Computed values

HfFePtSi2 [I-4m2] | DFT (r2SCAN) | computed electronic band gap: 0.00 eV
Zn2SnGeAs4 [C2] | DFT (PBEsol) (remark: doubtful: the gap is so narrow that the bands may be crossed or inverted) | computed electronic band gap: 0.02 eV
Na₂Se₅ [C2/m, no. 12], +0.75% [001]/[010] shear strain | MACE-MPA-0 (machine-learned potential) | strain energy: 0.030 meV/atom | shear stress: 0.045 GPa
AlInSbAs [P3m1, no. 156] | GW (G0W0@HSE06) | computed electronic band gap: 0.87 eV
Al₄Cu₂Co [C2/m, no. 12] | DFT (r2SCAN) | a-axis lattice constant: 8.335 Å | b-axis length: 2.774 Å | lattice parameter c: 8.011 Å | mass density: 5.277 g/cc | mean nearest-neighbor separation: 2.526 Å | lattice angle β of the conventional cell: 93.11 degrees
cobalt [Fm3̄m, no. 225] | HISS | computed electronic band gap: 0.00 eV [expt.: band gap = 0 eV (A1, metallic, no gap)]
C₇H₃IN₄ [P2₁, no. 4] | r2SCAN+D3(BJ) | a-axis lattice constant: 4.336 Å | b-axis length: 6.903 Å | lattice parameter c: 13.22 Å | mass density: 2.285 g/cc | mean nearest-neighbor separation: 1.262 Å | lattice angle β of the conventional cell: 97.30 degrees [expt.: a = 4.325, b = 6.907, c = 13.398 Å (100 K, X-ray diffraction, on the paper's own axes)]
HfSi5N8 [I-4] | DFT (PBEsol) | frequency of the lowest Γ-point optical mode (negative values denote imaginary frequencies): 48.46 1/cm | direction-averaged optical dielectric constant: 5.313 | direction-averaged n(0): 2.305 | Δn (ne − no): 0.023
Al₅NiAgRh [P3m1, no. 156] | SCAN (remark: doubtful: it includes the strain energy of another functional's geometry) | formation enthalpy: -0.55 eV atom⁻¹
MnTl₂F₆ [P3̄m1, no. 164] | CHGNet 0.3.0 (machine-learned potential) | second-order elastic constant C11: 43.42 GPa | second-order elastic constant C12: 31.03 GPa | second-order elastic constant C13: 29.17 GPa | second-order elastic constant C33: 50.48 GPa | second-order elastic constant C44: -9.66 GPa
CoAuNa₂O₄ [Pm, no. 6] | r2SCANh | magnetic moment per atom: 0.00 Bohr magnetons per atom
MnFe3Pt12 [Im-3m] | MACE-MPA-0 (machine-learned potential) (remark: not the ground state) | polycrystalline longitudinal sound velocity: 4.578 km s⁻¹ | aggregate shear-wave velocity VS: 2.320 km s⁻¹ | Debye temperature from elastic wave velocities: 313.7 K
Y₂S₂Te [I4/mmm, no. 139], keeping the Pr₂S₂Te lattice | hybrid DFT (HSE06) | computed electronic band gap: 1.44 eV
Pt₂IrTi₃Si₃ [P3m1, no. 156] | rMS-RPBEl (remark: doubtful: it includes the strain energy of another functional's geometry) | formation enthalpy: -0.58 eV atom⁻¹
Hf4ZrSnN8 [Amm2], +1.2% uniaxial strain along [010] | hybrid DFT (HSE06) | computed minimum direct energy gap: 1.434 eV
Zr₃HfS₄Se₄ [P3m1, no. 156] | r2SCAN+rVV10 (remark: doubtful: it includes the strain energy of another functional's geometry) | formation enthalpy: -1.72 eV atom⁻¹
Sr4PdAg3 [R-3m] | r2SCAN+rVV10 | formation enthalpy: -0.29 eV atom⁻¹
CoU₂S₅ [C2/c, no. 15], (001) plane strained biaxially by +4.5%, remaining dimensions unchanged | DFT (r2SCAN) | DOS near EF (about ±0.4 eV): 0.521 states/eV per atom | spin polarization around the Fermi energy: 87.34 % | maximum local spin moment: 1.967 μ_B
C4N5S3 [P-1] | r2SCAN+D3(BJ) | DOS near EF (about ±0.4 eV): 0.183 states/eV per atom
CrWSc [Imma, no. 74] | DFT (PBEsol) | formation enthalpy: 0.11 eV atom⁻¹
NiCoIn₂Sb₂ [R3m, no. 160] | BEEF-vdW | DOS near EF (about ±0.2 eV): 0.435 states/eV per atom
C₁₄H₁₂O₈S₄ [P1̄, no. 2], -0.5% axial strain in the [001] direction | r2SCAN+D4 | effective mass of electrons: 3.15 m_e
CuBS₂ [P2₁, no. 4], +1.5% axial strain in the [001] direction | DFT (PBEsol) | volume: 15.3 Å³ per atom
AlAsSiS [P3m1, no. 156], under biaxial strain of -1% in the (0001) plane | RS-DDH | photon energy at which the absorption coefficient reaches 10 μm⁻¹: 3.312 eV | reflectance at 589 nm: 23.94 % | refractive index at a wavelength of 589 nm: 2.916 | extinction coefficient at 589 nm: 0.000 | refractive index at a wavelength of 193 nm: 2.173 | extinction coefficient at 193 nm: 2.030
Nb2HfTaC2N2 [C2/m] | hybrid DFT (HSE06) | formation enthalpy: -1.04 eV atom⁻¹
Ga3AlN2As2 [Pm] | DFT (PBEsol) | formation enthalpy: -0.25 eV atom⁻¹
Pb3CdSSe3 [Imm2] | DFT (r2SCAN) | hole conductivity effective mass (directional harmonic mean): 0.237 m_e
ZrHf₅C₂P₂ [Amm2, no. 38], under biaxial strain of +1.5% in the (100) plane | DFT (r2SCAN) | a-axis lattice constant: 8.512 Å | b-axis length: 3.470 Å | lattice parameter c: 11.05 Å | mass density: 10.89 g/cc | mean nearest-neighbor separation: 2.354 Å | smallest first-neighbour distance of carbon: 2.232 Å
ScTaFeGe2 [C2/m], on the lattice of ScZrFeGe2 | DFT (PBEsol) | Debye temperature from elastic wave velocities: 346.3 K
BiSc₂LiO₆ [R3, no. 146], under biaxial strain of -1.5% in the (0001) plane | r2SCAN+rVV10+SOC (remark: doubtful) | hole conductivity effective mass (directional harmonic mean): 1.877 m_e
SrTe₃ [P4̄2₁m, no. 113] | MACE-MPA-0 (machine-learned potential) | formation enthalpy: -0.81 eV atom⁻¹
TaIr3 [Pmmn] | PBEsol+SOC | computed electronic band gap: 0.00 eV